Sc2FeO3S (space group P-6m2), FM ordering
functional: PBE
magnetic moment per atom: 0.54 μ_B/atom

ordered MnNi2In0.5Ga0.5 (space group R-3m)
functional: vdW-DF-cx
magnetic moment per atom: 1.01 μ_B/atom
expt.: MnNi2In0.5Ga0.5 (alloy, Fm-3m): saturation moment per atom 1.034 μB (6 K, SQUID magnetometry)

kappa-AlCo3C (space group Pm-3m), using the MgCo3C cell parameters
functional: PBEsol
magnetic moment per atom: 0.00 μ_B/atom

Hf3V2Se8Te2 (space group P3m1)
functional: PBE
magnetic moment per atom: 0.15 μ_B/atom

AuTlMn3O8 (space group Cm)
functional: PBEsol
magnetic moment per atom: 0.64 μ_B/atom

BaPbCrNbO6 (space group F-43m)
functional: PBE
magnetic moment per atom: 0.30 μ_B/atom

Na2Cr3SbO8 (space group R-3m)
functional: r²SCAN
magnetic moment per atom: 0.00 μ_B/atom

CdMnTe2 (space group Cm), uniaxially strained by +1.5% along [010]
functional: PBEsol
magnetic moment per atom: 0.00 μ_B/atom

Ir5NiZn6B3 (space group Cmcm)
functional: PBE
magnetic moment per atom: 0.00 μ_B/atom

BaCo2PAs (space group I4mm)
functional: PBEsol
magnetic moment per atom: 0.11 μ_B/atom

D023 MnPd3 (space group I4/mmm), AFM, alternating (110) planes
functional: PW91
magnetic moment per atom: 0.00 μ_B/atom

Dy2CF2 (space group P-3m1)
functional: PBEsol
magnetic moment per atom: 2.00 μ_B/atom

FeCoPdNi (space group Pmmm), uniaxially strained by +1.5% along [010]
functional: BLYP
magnetic moment per atom: 1.38 μ_B/atom
expt.: unstrained Fe0.25Co0.25Ni0.25Pd0.25 (alloy, Fm-3m): saturation moment per atom 1.458 μB (50 K, isothermal magnetization curve)

FePdAgIn (space group F-43m), at 8 GPa
functional: PBE
magnetic moment per atom: 0.76 μ_B/atom

SrCrI6O18 (space group R3)
functional: r²SCAN
magnetic moment per atom: 0.08 μ_B/atom

Mn5CdTe (space group P4/mmm)
functional: PBEsol
magnetic moment per atom: 0.00 μ_B/atom

MnFe2Ga (space group I4/mmm), +2.25% biaxial strain in the (001) plane
functional: WC
magnetic moment per atom: 0.00 μ_B/atom

Fe2CoNi (space group P4/mmm), [001] axis strained by +1%, remaining dimensions unchanged
functional: PBE
magnetic moment per atom: 1.92 μ_B/atom

AgCo7O8 (space group R-3m)
functional: PW91
magnetic moment per atom: 0.02 μ_B/atom

Lu2VCrO6 (space group P4/mmm)
functional: TPSS
magnetic moment per atom: 0.47 μ_B/atom

Mn6GaSn (space group P-6m2)
functional: LDA
remark: not the ground state
magnetic moment per atom: 1.01 μ_B/atom

rhodochrosite (MnCO3), FM ordering
functional: rSCAN
magnetic moment per atom: 1.00 μ_B/atom

NiCrO4 (space group Cmcm), -1% uniaxial strain along [100]
functional: PBEsol
magnetic moment per atom: 0.33 μ_B/atom

MnFe2Co (space group Pmmm), uniaxially strained by -2.25% along [100]
functional: PBE
magnetic moment per atom: 2.02 μ_B/atom

Li3Fe3PdO8 (space group R-3m)
functional: AM05+U
magnetic moment per atom: 1.00 μ_B/atom

LiV2O4 (space group P21/m)
functional: vdW-DF
magnetic moment per atom: 0.43 μ_B/atom

CoAg2Cu (space group Ama2), uniaxially strained by -1% along [010]
functional: PBE
magnetic moment per atom: 0.37 μ_B/atom

Fe2TeO6 (space group P42/mnm)
functional: PBE+U
magnetic moment per atom: 0.00 μ_B/atom

Co3VAlO6 (space group Cm)
functional: PBE+U
magnetic moment per atom: 0.00 μ_B/atom

Zn6MnO8 (space group Fm-3m)
functional: LDA
magnetic moment per atom: 0.20 μ_B/atom

TiCoGe (space group P-62m), biaxially strained by -1.5% in the (0001) plane
functional: PBE
magnetic moment per atom: 0.04 μ_B/atom

CuZn2O3 (space group P3m1)
functional: revPBE+D3
magnetic moment per atom: 0.01 μ_B/atom